{"formula": "AuAlTe2", "sg": "P-3m1", "xc": "r2SCAN+rVV10", "V/N [Å³ per atom]": 24.3}
{"formula": "TaSi4C3Ge2", "sg": "R3m", "xc": "rev-vdW-DF2", "V/N [Å³ per atom]": 14.2}
{"formula": "TiNb2MoCo8", "sg": "P-4m2", "case": "ε_biax = +2% in the (100) plane", "xc": "PET-OMat-S (machine-learned potential)", "V/N [Å³ per atom]": 12.7}
{"formula": "beta-quartz GeO2", "sg": "P6_222", "case": "at a pressure of 4 GPa", "xc": "DFT-r2SCAN", "V/N [Å³ per atom]": 15.8, "experiment": "GeO2 (P42/mnm) at ambient pressure: volume 9.20 Å³/atom (diffraction)"}
{"formula": "MnFe2Ni", "sg": "P4/mmm", "case": "under uniaxial strain of +2% in the [001] direction", "xc": "DFT (LDA)", "remark": "doubtful", "V/N [Å³ per atom]": 10.1}
{"formula": "HfSnO4", "sg": "Cmmm", "xc": "MACE-MPA-0 (machine-learned potential)", "V/N [Å³ per atom]": 12.7}
{"formula": "In3PAs2", "sg": "I-4m2", "xc": "DFT-PBEsol", "V/N [Å³ per atom]": 27.1}
{"formula": "Y3Ti3Al2C2", "sg": "P4mm", "xc": "r2SCAN+D3(BJ)", "V/N [Å³ per atom]": 18.4}
{"formula": "SnCN2", "sg": "Ima2", "xc": "PET-OMAD-S (machine-learned potential)", "V/N [Å³ per atom]": 10.7}
{"formula": "CdGa2O4", "sg": "Cc", "xc": "DFT-PBE", "V/N [Å³ per atom]": 14.1}
{"formula": "CdCuO2", "sg": "R3m", "case": "+0.5% uniaxial strain along [0001]", "xc": "WC", "V/N [Å³ per atom]": 13.5}
{"formula": "TaMo3S4Se4", "sg": "P3m1", "xc": "PBE+D3(BJ)", "V/N [Å³ per atom]": 18.9}
{"formula": "Mo4S5Se3", "sg": "P3m1", "case": "ε_biax = +1% in the (0001) plane", "xc": "GFN1-xTB (tight binding)", "remark": "doubtful: it relaxed to a cell whose proportions differ from the given one's by over 8%", "V/N [Å³ per atom]": 19.1}
{"formula": "BiRuAl2O6", "sg": "R3", "xc": "SevenNet-0 (machine-learned potential)", "V/N [Å³ per atom]": 10.5}
{"formula": "NbSiBi", "sg": "P4/nmm", "xc": "DFT-PBEsol", "V/N [Å³ per atom]": 19.1}
{"formula": "ZrGeTe4", "sg": "Cmc2_1", "xc": "SevenNet-l3i5 (machine-learned potential)", "V/N [Å³ per atom]": 32.0, "experiment": "volume 29.04 Å³/atom (150 K, diffraction)"}
{"formula": "TiO2", "sg": "P3121", "case": "+1% uniaxial strain along [11-20]", "xc": "PET-MAD-S 1.6+D3(BJ) (machine-learned potential)", "V/N [Å³ per atom]": 19.6, "experiment": "unstrained TiO2 (P42/mnm): volume 10.39 Å³/atom (300 K, diffraction)"}
{"formula": "SiSn", "sg": "P6_3mc", "case": "ε_biax = +1% in the (0001) plane", "xc": "GFN1-xTB (tight binding)", "V/N [Å³ per atom]": 27.9}
{"formula": "In3GaAlSb5", "sg": "Cm", "xc": "PET-MAD-S 1.6+D3(BJ) (machine-learned potential)", "V/N [Å³ per atom]": 32.0}
{"formula": "CdIn2Se4", "sg": "I-42m", "case": "ε_biax = +1.2% in the (001) plane", "xc": "MACE-MPA-0 (machine-learned potential)", "V/N [Å³ per atom]": 30.9}
{"formula": "Li2CdSiSe4", "sg": "I-4", "xc": "DFT-PBEsol", "V/N [Å³ per atom]": 24.0}
{"formula": "Mg2ScTaO6", "sg": "P4/mmm", "xc": "DFT-r2SCAN", "V/N [Å³ per atom]": 12.5}
{"formula": "Cd4SSe3", "sg": "Cm", "case": "+3% uniaxial strain along [010]", "xc": "AM05", "V/N [Å³ per atom]": 27.9}
{"formula": "GaAlN2", "sg": "P3m1", "case": "ε_biax = -2% in the (0001) plane", "xc": "DFT-PBE", "V/N [Å³ per atom]": 10.9}
{"formula": "Ge6Si5C", "sg": "P3m1", "case": "at a pressure of 20 GPa", "xc": "rSCAN", "V/N [Å³ per atom]": 16.8}
{"formula": "In4N3Cl3", "sg": "Cm", "case": "-1% biaxial strain in the (001) plane", "xc": "DFT-PBEsol", "V/N [Å³ per atom]": 20.5}
{"formula": "BaAl4", "sg": "I4/mmm", "xc": "revPBE", "V/N [Å³ per atom]": 24.0}
{"formula": "Ba2Fe4P3Br3", "sg": "Amm2", "case": "under uniaxial strain of +3% in the [100] direction", "xc": "DFT-PBEsol", "V/N [Å³ per atom]": 22.2}
{"formula": "CSi3", "sg": "P3m1", "xc": "GFN1-xTB (tight binding)", "V/N [Å³ per atom]": 16.3}
{"formula": "B3 AlAs", "case": "ε_biax = -4.5% in the (110) plane", "xc": "DFT-r2SCAN", "V/N [Å³ per atom]": 21.6, "experiment": "unstrained AlAs (F-43m): volume 22.67 Å³/atom (diffraction)"}
{"formula": "PbHfO3", "sg": "R3m", "case": "ε_biax = +1% in the (0001) plane", "xc": "DFT-PBE", "V/N [Å³ per atom]": 14.8, "experiment": "unstrained PbHfO3 (Pbam): volume 13.97 Å³/atom (diffraction)"}
{"formula": "WMo", "sg": "R-3m", "xc": "DFT-PBE", "V/N [Å³ per atom]": 16.4}